DFT results

DFT-PBEsol predicts that the (100) surface of LuOs2Si2 (I4/mmm) (4.1 Å film) has a surface energy of 2.55 J/m².
DFT-PBE predicts that zinc-blende AlP (F-43m) has a volume of 21.2 Å³ per atom.
Stillinger-Weber (force field) gives an ordered Cd0.5Hg0.5Se(100) slab (Pmn2_1) (11.0 Å thick) a surface energy of 0.66 J/m².
As measured, BaSiN2 (Cmce) has a = 5.605, b = 11.361, c = 7.585 Å (150 K, X-ray diffraction, on the paper's own axes). DFT-PBE predicts that BaSiN2 (Cmce) has a lattice constant a of 5.657 Å, a lattice constant b of 11.59 Å, a lattice constant c of 7.652 Å, a density of 5.120 g/cm³, a mean distance to the nearest neighbour of 2.019 Å and a shortest distance between two atoms of 1.732 Å.
DFT-r2SCAN gives Ga substituting for Mg in Mg3ZnO4 (Pm-3m) (1 in 12) a substitution energy of 4.88 eV.
DFT-PBEsol predicts that a N2ScY(110) slab (P4/mmm) (7.0 Å thick) has a mean distance to the nearest neighbour of 2.253 Å, a distance between the film's outermost nuclei of 4.739 Å and a shortest distance between two atoms of 2.167 Å.
optB88-vdW predicts that a neutral platinum vacancy in IrPt (R-3m) (in the iridium-rich limit, using a cell of 32 atoms) (remark: doubtful: it includes the strain energy of another functional's geometry) has a defect formation energy of 1.00 eV.
DFT-PBE gives a GaInO6Sc2(10-10) slab (P-3m1) (8.7 Å thick) (remark: doubtful: it includes the strain energy of another functional's geometry) a surface energy of 0.81 J/m².
PBE+D3(BJ) predicts that PS3Zn (C2/m) has a hole mass (harmonic mean over directions) of 0.628 m_e.
BLYP gives a N3Ti2Zr(10-10) slab (P-3m1) (5.3 Å thick) (remark: doubtful: it includes the strain energy of another functional's geometry) a surface energy of 2.31 J/m².
optB88-vdW predicts that MoP (P-6m2) has a density of states within about 0.2 eV of the Fermi level of 0.398 states/eV per atom and a mean Fermi velocity of 6.058 10⁵ m/s.
DFT-PBE predicts that BiHfZn (P4/mmm) has a density of states within about 0.2 eV of the Fermi level of 0.636 states/eV per atom.
DFT (LDA) gives a carbon-on-nitrogen substitution (site 3 of 3) in ordered Hf0.125Zr0.875N (C2/m) (x_C = 12.5%) a density of states within about 0.4 eV of the Fermi level of 0.300 states/eV per atom.
PET-OMAD-S+D3(BJ) (machine-learned potential) predicts that Li9N2P (R-3m) has a bulk modulus of 46 GPa.
DFT (LDA) predicts that an Al2As3Ga3P2(100) slab (Imm2) (6.0 Å thick) has an electron affinity of 5.04 eV.
MACE-MPA-0 (machine-learned potential) predicts that a neutral oxygen vacancy in Ba4KOSb3 (I4/mcm) (36-atom host supercell, chemical potentials taken from the elemental phases) has a defect formation energy of 5.30 eV.
DFT-r2SCAN gives Al4As3In2P2Sb (Cm) a density of 4.170 g/cm³, a mean distance to the nearest neighbour of 2.452 Å, a lattice constant a of 17.98 Å, a lattice constant b of 4.122 Å, a lattice constant c of 8.232 Å and a β of the conventional cell of 103.1 °.
DFT-PBEsol gives a neutral phosphorus vacancy (site 1 of 3) in GaIn5P6 (P-4m2) (supercell size: 24 atoms) a mean outward shift of the defect site's first shell of neighbours of -0.188 Å and a largest shift of a host atom of 0.398 Å.
DFT-PBEsol gives an AlInN3Sc(010) slab (Imm2) (8.9 Å thick) an electron affinity of 2.79 eV.
DFT-PBEsol predicts that a neutral bismuth vacancy in BiNaO6Ti2 (R3) (40-atom host supercell, chemical potentials taken from the elemental phases) has a defect formation energy of 5.48 eV.
HSE06@PBE gives a rhombohedral AlBiO3(11-20) slab (8.1 Å thick) an ionization potential of 6.22 eV.
vdW-DF-C09 gives a hafnium-on-zirconium substitution in ordered Zr0.5Ti0.5H2 (C2/m) (on 1 of 4 sublattice sites) (remark: doubtful: it includes the strain energy of another functional's geometry) a substitution energy of 0.20 eV.
DFT-PBEsol gives an ordered Hg0.5Zn0.5Se(10-10) slab (P6_3mc) (10.8 Å thick) an electron affinity of 4.78 eV.
DFT-PBE predicts that a neutral N vacancy (site 1 of 8) in GeSi5N8 (Pm) (28-atom cell) has a net spin moment of the cell of 0.999 μB and a largest spin moment on one atom of 0.223 μB.